First-principles data

CrTaO$_{4}$ (Cmmm) by MACE-MPA-0 (machine-learned potential) → bulk modulus 204 GPa [expt.: CrTaO4 (alloy, P42/mnm): bulk modulus = 181 GPa]
wurtzite CdTe (P63mc) by LDA → volume 32.6 Å³ per atom [expt.: CdTe (F-43m): volume = 34.01 Å³/atom (diffraction)]
LaAlO$_{3}$ (P3m1), on the lattice of GdAlO3 by PBE+D3(BJ) (remark: without LO-TO splitting) → top optical phonon 714 cm⁻¹
Li$_{2}$MnCoP$_{2}$ (P$\bar{4}$m2) by r2SCAN+rVV10 → volume 13.1 Å³ per atom
ThRh$_{2}$Si$_{2}$ (I4/mmm), +2.4% biaxial strain in the (100) plane, other dimensions held by r2SCAN (remark: without LO-TO splitting) → top optical phonon 343 cm⁻¹
Pb$_{2}$InNbO$_{6}$ (Amm2) by PBEsol → volume 14.3 Å³ per atom
H$_{4}$NF (P6$_{3}$mc), -1% biaxial strain in the (0001) plane by r2SCAN (remark: doubtful) → hole mass (harmonic mean over directions) 7.450 m_e
ordered Cd$_{0.5}$Hg$_{0.5}$Se$_{0.5}$Te$_{0.5}$ (P3m1) by MACE-MPA-0 (machine-learned potential) → energy of formation -0.37 eV per atom
cubic Laves phase TaCo$_{2}$ by PBE → volume 12.6 Å³ per atom [expt.: volume = 12.59 Å³/atom (diffraction)]
TiSi (Cmmm), +1% biaxial strain in the (010) plane, other dimensions held by PBEsol (remark: without LO-TO splitting) → top optical phonon 349 cm⁻¹
ZnTa2O6 (P42/mnm) by PBEsol → mean electron mass 0.92 electron masses
beta-GeBr$_{4}$, at 3 GPa by LDA (remark: doubtful) → hole mass (harmonic mean over directions) 0.975 m_e
LiSc2Ga2 (P4/mbm) by WC → computed band gap 0.00 eV
DyNiGe (Pnma) by PBE → volume 17.7 Å³ per atom
AgCuSn8 (C222) by PBE (remark: doubtful: the k-mesh, or the interpolation on it, may be too coarse) → lattice constant a 6.658 Å, lattice constant b 11.72 Å
Ti$_{2}$NbCN$_{2}$ (P3m1) by MACE-MPA-0 (machine-learned potential) → shear modulus (Hill average) 161.7 GPa, Young's modulus (Hill average) 406.6 GPa, elastic constant C11 480.4 GPa, elastic constant C12 169.5 GPa, elastic constant C13 191.6 GPa, elastic constant C33 447.0 GPa
BaCaF4 (R-3m) by PBEsol → hole mass (harmonic mean over directions) 3.571 m_e
Sb$_{2}$Te$_{3}$, 2D sheet, +1.5% biaxial strain in its plane by PBEsol (remark: without LO-TO splitting) → top optical phonon 172 cm⁻¹
YSc$_{2}$GaN$_{4}$ (R$\bar{3}$m) by MACE-MPA-0 (machine-learned potential) → elastic constant C44 93.89 GPa, Poisson's ratio (Hill average) 0.270, longitudinal speed of sound in a polycrystal 7.609 km/s, transverse speed of sound in a polycrystal 4.270 km/s, elastic Debye temperature 621.0 K
trigonal LiNbO$_{3}$, -3% uniaxial strain along [11-20], other dimensions held by PBEsol → computed smallest direct gap 3.483 eV [expt.: unstrained LiNbO3 (R3c): smallest direct gap = 4.12 eV (optical absorption)]
Au3CuSn4 (P2/m), -2% uniaxial strain along [001] by r2SCAN → volume 21.8 Å³ per atom
GaB$_{5}$N$_{5}$P (P3m1), -1.2% biaxial strain in the (0001) plane by GFN1-xTB (tight binding) (remark: doubtful: it relaxed to a cell whose proportions differ from the given one's by over 8%) → density of states within about 0.4 eV of the Fermi level 0.288 states/eV per atom, energy relative to the unstrained cell 1.062 meV/atom, mean in-plane stress, positive in tension -4.335 GPa
corundum-type In$_{2}$O$_{3}$, +2% biaxial strain in the (0001) plane, other dimensions held by PBE → mean distance to the nearest neighbour 2.192 Å, shortest distance from O to its first shell of neighbours 2.192 Å, longest distance from O to its first shell of neighbours 2.317 Å
CuInO$_{2}$ (R$\bar{3}$m), on the lattice of CuRhO2 by r2SCAN (remark: doubtful) → hole mass (harmonic mean over directions) 2.224 m_e
Fe4Pd2AlBi (R3m, #160) by revPBE → volume 15.4 Å³ per atom
CoPtSi2 (P21), +2.25% biaxial strain in the (010) plane, other dimensions held by MS2 → density of states within about 0.2 eV of the Fermi level 0.395 states/eV per atom
ordered Ge$_{0.25}$Si$_{0.75}$ (R3m), -1% biaxial strain in the (0001) plane by PET-OMat-S (machine-learned potential) → energy relative to the unstrained cell 2.598 meV/atom, mean in-plane stress, positive in tension -1.997 GPa
TaFeSi (Pnma) by PBE → net moment 0.00 μB per atom
Ge5SiN8 (I-4), -3% biaxial strain in the (100) plane by HSE06@PBE → computed smallest direct gap 3.893 eV
BaFeSiO$_{4}$ (Pnma) by r2SCAN → net moment 0.00 μB per atom
MoSeTe, 2D sheet by PBEsol (remark: doubtful) → density of states within about 0.2 eV of the Fermi level 0.220 states/eV per atom
HfSnO$_{4}$ (Pmc2$_{1}$) by PBEsol → volume 18.7 Å³ per atom